Computed values

MnNaO4Y (Pbcm) / r2SCAN / largest on-site spin moment 2.730 μB
Mo3SnS4Se4 (Pmm2), -2.25% biaxial strain in the (010) plane / GFN1-xTB (tight binding) (remark: doubtful: it relaxed to a cell whose proportions differ from the given one's by over 8%) / calculated Eg 0.0 eV
layered perovskite MoO4Sr2 (I4/mmm) / PBE / average volume per atom 14 Å3/atom
L12 Cu3Pd / MEAM (force field) / average volume per atom 12 Å3/atom [experiment: volume = 12.56 Å³/atom (diffraction)]
C6GeSi7 (R3m), at p = 4 GPa / rev-vdW-DF2 / average DOS within approximately ±0.4 eV of the Fermi level 0.130 states/eV per atom
CdSe (Fm-3m), started as Pnma / PBE+D3(BJ) / bulk elastic modulus 69 GPa [experiment: bulk modulus = 74 GPa (6-coordinate, high-pressure phase)]
h-scandium nitride / MS2 / calculated minimum vertical band gap 1.506 eV [experiment: ScN (rock-salt, Fm-3m): smallest direct gap = 2.1 eV]
O8SiSn2W (R3m) / PBEsol / ΔHf -1.8 eV atom⁻¹
NiCoB2 (Pmn21) / PET-OMat-S (machine-learned potential) (remark: without LO-TO splitting) / highest Γ-point phonon frequency 723 cm⁻¹
S4SnTi, two-dimensional (2D) nanosheet / PBE (remark: doubtful: the gap is so narrow that the bands may be crossed or inverted) / calculated Eg 0.1 eV
Cd3Se4Zn (Pm), uniaxial strain ε = +1.6% along [100] / LDA / harmonic average of the effective mass of holes over crystal directions 0.146 m₀ / energy relative to the unstrained structure 1.540 meV atom⁻¹ / applied uniaxial stress (σ > 0 for tension) 1.207 GPa
Co4Ru5V (P4/mmm) / r2SCAN (remark: doubtful: it includes the strain energy of another functional's geometry) / ΔHf 0.1 eV atom⁻¹